{"formula": "monoclinic Y2Ge2O7", "sg": "C2/m, No. 12", "case": "(001) plane strained biaxially by -1%", "xc": "PBEsol", "energy difference ΔE with respect to the unstrained lattice [meV/atom]": 1.693, "mean in-plane stress σ∥ (positive = tensile) [GPa]": -1.786}
{"formula": "hexagonal HfWRuC", "sg": "P-6m2, No. 187", "xc": "PBEsol", "ρ(300 K) [μΩ cm]": 31.0}
{"formula": "skippenite (Bi2Se2Te)", "sg": "R-3m, No. 166", "case": "under +2.4% shear between [1-100] and [11-20]", "xc": "r2SCAN+D3(BJ)", "minimum optical phonon frequency ω_min at the Γ point (imaginary modes negative) [cm⁻¹]": 41.07}
{"formula": "tetragonal Rb2CrBr4", "sg": "I4/mmm, No. 139", "xc": "MACE-MPA-0 (machine-learned potential)", "minimum optical phonon frequency ω_min at the Γ point (imaginary modes negative) [cm⁻¹]": 39.90}
{"formula": "orthorhombic Cd2HgS2Te", "sg": "Imm2, No. 44", "case": "(010) plane strained biaxially by +3%", "xc": "PET-OMat-S (machine-learned potential)", "remark": "without LO-TO splitting", "top zone-centre optical mode [cm⁻¹]": 240}
{"formula": "orthorhombic Na3AlP2", "sg": "Ibam, No. 72", "xc": "r2SCAN+D3(BJ)-ATM", "enthalpy of formation [eV atom⁻¹]": -0.66}
{"formula": "rhombohedral NaLuTe2", "sg": "R-3m, No. 166", "xc": "r2SCAN", "density ρ [g cm⁻³]": 6.138, "mean nearest-neighbour distance [angstrom]": 3.086, "cell parameter a [angstrom]": 4.347, "c lattice constant [angstrom]": 22.48, "mean Te–neighbor distance (6 nearest neighbors) [angstrom]": 3.134}
{"formula": "trigonal VWSe3Te", "sg": "P3m1, No. 156", "case": "at the lattice parameters of TaWSe3Te", "xc": "HSE06+D3(BJ)", "maximum local spin moment [μB]": 1.200}
{"formula": "delta-AuSn", "sg": "P63/mmc", "xc": "r2SCAN+rVV10", "average volume per atom [Å³ per atom]": 22.6, "experiment": "volume 22.35 Å³/atom (diffraction)"}
{"formula": "monoclinic PtAl7", "sg": "P2/m, No. 10", "xc": "PBEsol", "minimum optical phonon frequency ω_min at the Γ point (imaginary modes negative) [cm⁻¹]": 73.97, "electron-phonon coupling parameter": 0.545, "electron MFP at room temperature [nm]": 10.09}
{"formula": "tetragonal CaAg2SnSe4", "sg": "I-4, No. 82", "xc": "r2SCAN", "effective mass of electrons [m0]": 0.17}
{"formula": "rhombohedral Li2CaPbBr6", "sg": "R3, No. 146", "xc": "LC-ωPBE+SOC", "remark": "without LO-TO splitting", "top zone-centre optical mode [cm⁻¹]": 246}
{"formula": "AgCd2InSe2S2", "sg": "Fmm2", "xc": "PBEsol", "average volume per atom [Å³ per atom]": 25.9}
{"formula": "monoclinic MgCd2HgSSe3", "sg": "Pm, No. 6", "xc": "optB88-vdW", "average volume per atom [Å³ per atom]": 28.1}
{"formula": "tetragonal NbAuAl2", "sg": "P4/mmm, No. 123", "xc": "optB88-vdW", "enthalpy of formation [eV atom⁻¹]": -0.43}
{"formula": "orthorhombic V3CrMo", "sg": "Cmcm, No. 63", "xc": "PBEsol", "bulk modulus [GPa]": 228}